bismuth oxyselenide (space group I4/mmm), -1.5% uniaxial strain parallel to [100]; DFT (PBEsol) (remark: doubtful: the result may have an error that comes from the set-up or the analysis); average electron effective mass: 0.16 m_e [experimental value: unstrained Bi2O2Se (body-centred tetragonal, I4/mmm): electron mass 0.14 m_e (single crystal, in the basal plane, 10 K, ARPES)]
Y₂ScAlN₄ (space group Cmmm); DFT (PBEsol); average electron effective mass: 0.18 m_e